Task: estimate the DFT-r2SCAN result for neutral interstitial Ga in Mg2GaGe (P21/m, monoclinic) (32-atom cell).
Answer: largest host-atom relaxation distance 0.536 Å

Q: What does DFT-r2SCAN give for V4CrRh (P2/m, monoclinic)?
A: The electronic density of states near the Fermi level (within about 0.4 eV) is 0.685 states/eV per atom.

Q: What does optB88-vdW give for ZrTaNb2 (P4/mmm)?
A: The ΔEf is 0.05 eV/atom.

Q: What does DFT-r2SCAN give for a Cs4TeHI(100) slab (I4mm, tetragonal) (8.5 Å film)?
A: The specific surface energy is 0.20 J m⁻².

Q: What does PBEsol+D3(BJ) give for the neutral Te vacancy (site 5 of 8) in CdZnTe2 (R3m, rhombohedral) (48-atom cell, from the pure elements) (remark: doubtful: it includes the strain energy of another functional's geometry)?
A: The E_form is 2.37 eV.

Task: estimate the MACE-MPA-0 (machine-learned potential) result for TiMnRuSn (F-43m, cubic).
Answer: bulk modulus B 167 GPa

Q: What does DFT-r2SCAN give for N substituting for P (site 1 of 5) in InGa7P5As3 (Pm) (1 in 10)?
A: The substitution energy E_sub is 1.65 eV.

Q: What does DFT-r2SCAN give for a Ti-for-Y substitution (next to 12 Si) in Y2PtSi3 (P6/mmm, hexagonal) (1 in 8)?
A: The electronic density of states near the Fermi level (within about 0.4 eV) is 0.314 states/eV per atom.

Task: estimate the rev-vdW-DF2 result for rock-salt SrO.
Answer: cell volume per atom 17.2 Å^3/atom
Experiment gives it a volume of 17.01 Å³/atom (diffraction).

Task: estimate the r2SCAN+rVV10 result for a Ru2PtNiAl4(11-20) slab (R-3m, rhombohedral) (8.4 Å film) (remark: doubtful).
Answer: electronic density of states near the Fermi level (within about 0.2 eV) 0.437 states/eV per atom

Q: What does HISS+SOC give for a BaMgBiF(100) slab (P4/nmm, tetragonal) (11.6 Å film)?
A: The theoretical minimum direct band gap is 1.053 eV.
In the lab, bulk BaMgBiF (LaOAgS-type (1111) tetragonal, P4/nmm) shows a band gap of 0.9 eV (powder, diffuse reflectance).

Q: What does TM give for a Mn-for-Pd substitution in PdAl (P213, cubic) (1 in 32)?
A: The electronic density of states near the Fermi level (within about 0.4 eV) is 0.248 states/eV per atom, the spin polarisation of the electronic states near the Fermi level is -11.81 %, the cell spin magnetic moment is 3.957 μB and the maximum spin magnetic moment on a single atom is 3.537 μB.

Q: What does DFT-HSE06 give for a vanadium-for-Cr substitution (site 2 of 2) in TiCrN2 (P-3m1, trigonal) (1 in 12) (remark: not the ground state; doubtful)?
A: The cell spin magnetic moment is 27.8 μB and the maximum spin magnetic moment on a single atom is 2.816 μB.

Task: estimate the DFT-r2SCAN result for an In-for-Ga substitution (11-fold site) in YZnGa5 (P4/mmm, tetragonal) (1 in 20).
Answer: cell length a 4.420 Å, cell length c 6.853 Å, average distance from the impurity site to the 11 nearest atoms 3.053 Å and lattice volume change on a per-atom basis 1.425 %

Task: estimate the DFT-PBEsol result for an Au5Cu3(110) slab (P4/mmm, tetragonal) (10.0 Å film).
Answer: specific surface energy 1.37 J m⁻²

Q: What does r2SCAN-L give for La3AuGa2 (P4/mmm) (remark: doubtful: it includes the strain energy of another functional's geometry)?
A: The ΔEf is -0.66 eV/atom.